Calculated properties

compound & symmetry & functional & calculated E_gap [eV] & lab value \\
\hline
Al4CO4 & Cmc21 & r2SCAN+rVV10 & 4.3 & - \\
AlCu2La2 & Immm, orthorhombic & r2SCAN+rVV10 & 0.0 & - \\
Sr5W3O14 & Cc & HSE06 & 4.0 & - \\
scheelite-type silver perrhenate & - & HSE06 & 3.6 & - \\
cadmium metastannate & Pnma, orthorhombic & HSEsol & 2.7 & band gap = 3.0 eV (powder) \\
kesterite SnZnAg2Te4 & - & HSE06 & 0.9 & - \\
Mo5CrY36O72 & P-1, triclinic & r2SCAN & 1.1 & - \\
Ga3Sc6O2 & I4/mmm, tetragonal & r2SCAN+rVV10 & 0.0 & - \\